First-principles data

At the TM level, cubic Ca$_3$GaO (Pm$\bar{3}$m) (+1.6% isotropic strain within the (001) plane) (remark: doubtful: the k-mesh, or the interpolation on it, may be too coarse) shows an atomic volume of 22.2 Å3/atom.
Measurements on TiIrSb (F-43m) find a smallest direct gap of 2.4 eV (powder, diffuse reflectance). At the DSH level, half-Heusler TiIrSb (F-43m) shows a computed E$_g$ (direct) of 2.464 eV.
As measured, InCl (P213) has a volume of 29.56 Å³/atom (diffraction). At the r2SCAN meta-GGA level, InCl (P63/mmc) shows an atomic volume of 39.9 Å3/atom.
At the PET-OMat-S+D3(BJ) (machine-learned potential) level, trigonal CdPbSeTe (P3m1) (remark: without LO-TO splitting) shows a highest-frequency Γ mode without LO–TO splitting of 166 1/cm.